First-principles data

monoclinic gallia | PBE+D4 (remark: doubtful: it includes the strain energy of another functional's geometry) | E$_{form}$: -1.92 eV atom⁻¹ [lab value: formation enthalpy = -1080 kJ/mol (298 K)]
Cu2InAlO4 (P-3m1) | DFT (r2SCAN) | E$_{form}$: -1.70 eV atom⁻¹
rhombohedral GeSn$_9$ (R3m, No. 160) | DFT (LDA) | E$_{form}$: 0.02 eV atom⁻¹
tetragonal NaP (sodium monophosphide) (P4/mmm, No. 123) | PET-OMat-S (machine-learned potential) | E$_{form}$: -0.06 eV atom⁻¹
ε-dititanium nitride (P4$_2$/mnm, No. 136) | PET-OMat-S (machine-learned potential) | E$_{form}$: -1.37 eV atom⁻¹ [lab value: formation enthalpy = -397.4 kJ/mol (handbook value quoted as experimental)]
VZr2N3 (P-3m1) | DFT (PBE) (remark: doubtful) | E$_{form}$: -1.45 eV atom⁻¹
orthorhombic LiLa$_4$CuO$_8$ (Cmmm, No. 65) | PBE+D3(BJ) (remark: doubtful: it includes the strain energy of another functional's geometry) | E$_{form}$: -2.84 eV atom⁻¹
monoclinic In$_8$P$_3$As$_5$ (Pm, No. 6), ordering with Pm symmetry, 33% of pairs unlike | DFT (r2SCAN) | E$_{form}$: -0.38 eV atom⁻¹
orthorhombic InCuS (Pma2, No. 28) | rVV10 | E$_{form}$: -0.19 eV atom⁻¹
Sc5GaN6 (C2/m) | RPBE (remark: doubtful: it includes the strain energy of another functional's geometry) | E$_{form}$: -1.36 eV atom⁻¹
In2Au2O3Se3 (C2) | DFT (PBE) | E$_{form}$: -0.46 eV atom⁻¹
orthorhombic Pb$_2$SnSe$_2$Te (Imm2, No. 44) | DFT (PBE) (remark: doubtful: it includes the strain energy of another functional's geometry) | E$_{form}$: -0.43 eV atom⁻¹
monoclinic Cd$_3$Hg$_2$S$_2$Te$_3$ (Cm, No. 8) | DFT (PBEsol) (remark: doubtful: it includes the strain energy of another functional's geometry) | E$_{form}$: -0.30 eV atom⁻¹
CrMoN2 (P-3m1), P-3m1 order with 62% unlike pairs | WC (remark: doubtful: it includes the strain energy of another functional's geometry) | E$_{form}$: -0.59 eV atom⁻¹
monoclinic InAlO$_3$ (Cm, No. 8) | DFT (PBE) (remark: doubtful: it includes the strain energy of another functional's geometry) | E$_{form}$: -2.09 eV atom⁻¹
trigonal RuCoNi (P3m1, No. 156) | DFT (PBEsol) | E$_{form}$: 0.16 eV atom⁻¹